Calculated properties

- RuB4 (space group Pnnm), at 4 GPa: PBE cell length a 4.734 angstrom, unit-cell parameter b 5.525 angstrom, unit cell dimension c 3.105 angstrom, density 5.901 g/cc, mean NN distance 1.801 angstrom, shortest Ru–neighbor distance in the first coordination shell 2.099 angstrom
- trigonal GaAlN₂ (space group P3m1): SCAN volume 11.1 Å3/atom
- C (space group Fd-3m), +2% biaxial strain in the (001) plane: GFN1-xTB (tight binding) theoretical E_g 5.30 eV; vs observed: unstrained C (diamond, Fd-3m): band gap = 5.5 eV
- Ba2YNbO6 (space group Fm-3m), +1.5% biaxial strain in the (001) plane, other dimensions held: PBE theoretical E_g 2.90 eV; vs observed: unstrained Ba2YNbO6 (Fm-3m): band gap = 3.8 eV (powder, diffuse reflectance)
- NbWTi2O8 (space group Pm), +2.4% biaxial strain in the (100) plane: PBEsol electronic DOS in a window of about ±0.4 eV centered on the Fermi energy 0.480 states/eV per atom, strain-induced change in total energy 10.48 meV/atom, average in-plane stress (σ_xx + σ_yy)/2 (tensile > 0) 6.568 GPa
- 2H-gallium antimonide, (10-10)-plane biaxial strain: -2%: PBEsol lowest zone-center optical phonon frequency (negative if imaginary) 31.93 cm⁻¹
- Cr3CoS4Br4, sheet, +2.4% uniaxial strain along a shortest lattice vector: PBE+U maximum local spin moment 3.122 Bohr magnetons
- rhombohedral InAl₄N₅ (space group R-3m), ε_biax = -2.25% in the (0001) plane, all other strains zero: PBEsol m_e* 0.55 m₀
- orthorhombic Ru₂GeSi (space group Pmn2₁): PBEsol volume 13.9 Å3/atom
- Mo2Se3Te (space group P3m1): GLLB-SC hole effective mass m_h* harmonically averaged over directions 1.175 m₀
- GeSiO4 (space group Cmmm), +3% biaxial strain in the (001) plane, other dimensions held: PBEsol lowest zone-center optical phonon frequency (negative if imaginary) 196.1 cm⁻¹, one-third of the trace of the high-frequency dielectric tensor 4.041
- trigonal TiO₂ (titania) (space group P3₂21), (0001)-plane biaxial strain: +0.8%: PBEsol cell length a 5.758 angstrom, unit cell dimension c 6.207 angstrom, density 2.232 g/cc, mean NN distance 1.810 angstrom, shortest Ti–neighbor distance in the first coordination shell 1.810 angstrom, longest center-to-vertex distance in the Ti coordination polyhedron 1.810 angstrom; vs observed: unstrained TiO2 (rutile, P42/mnm): density = 4.245 g/cm³